Compound	Space group	Case	observed	Method	Remark	Result
Pb2ZrTiO6	Amm2	-	-	MACE-MPA-0 (machine-learned potential)	-	ΔHf -2.52 eV/atom
trigonal Zr2CN	No. 164	neutral Zr vacancy (next to 6 C), periodic cell with 36 atoms	-	GGA-PBE	-	electronic density of states near the Fermi level (within about 0.4 eV) 0.300 states/eV per atom
trigonal Hf3ZrSe8	No. 164	-	-	PBE+D3(BJ)	-	Voigt–Reuss–Hill shear modulus 27.19 GPa; Young's modulus E in the Hill approximation 65.53 GPa; second-order elastic constant C11 119.8 GPa; second-order elastic constant C12 23.79 GPa; second-order elastic constant C13 9.15 GPa; second-order elastic constant C33 47.23 GPa
hexagonal Be3La2P4	No. 187	-	-	GGA-PBEsol	doubtful: it includes the strain energy of another functional's geometry	ΔHf -0.57 eV/atom
LaCeB4C4	P4/m	-	-	SevenNet-0 (machine-learned potential)	-	mean atomic volume 11.2 Å3/atom
orthorhombic CoNi2Cu (110) surface	No. 25	4.0 Å slab	-	WC	-	electronic density of states near the Fermi level (within about 0.2 eV) 1.218 states/eV per atom; electron spin polarization in an energy window around EF -70.84 %; maximum atom-resolved spin moment 1.807 μB
rhombohedral GeSiCSn	No. 160	N incorporated on the C sublattice, 1-in-7 replacement	-	GGA-PBE	-	electronic density of states near the Fermi level (within about 0.4 eV) 0.126 states/eV per atom
tetragonal Cu2TlTe2 (101) surface	No. 139	3.9 Å slab	-	r²SCAN	-	electronic density of states near the Fermi level (within about 0.2 eV) 0.261 states/eV per atom
trigonal WMoN2 (11-20) surface	No. 156	4.4 Å slab	-	GGA-PBE	doubtful: it includes the strain energy of another functional's geometry	E_surf 1.40 J m⁻²
rhombohedral MoS2	-	freestanding sheet, 4 ML	-	r2SCAN+rVV10	-	mh* (harmonic average over directions) 0.676 m0
chalcopyrite ZnSnSb2 (110) surface	-	8.9 Å slab	-	rev-vdW-DF2	-	ionization potential 4.56 eV
rhombohedral CdCl2	No. 166	-	volume = 24.94 Å³/atom (diffraction)	MACE-MPA-0+D3(BJ) (machine-learned potential)	-	mean atomic volume 24.7 Å3/atom
rhombohedral Ag4Al	No. 166	-	-	EAM (force field)	-	mean atomic volume 16.9 Å3/atom
tetragonal InTe	No. 140	Pb incorporated on the In sublattice (4-fold site), 1-in-16 replacement	-	HSEsol	-	maximum atom-resolved spin moment 0.037 μB
triclinic SnPbGe2Bi4Te10	No. 1	-	-	DFT-LDA	doubtful: it includes the strain energy of another functional's geometry	ΔHf -0.14 eV/atom
orthorhombic MnS	No. 36	neutral S vacancy, in the sulfur-rich limit, using a cell of 32 atoms	-	GGA-PBE	-	E_form 3.74 eV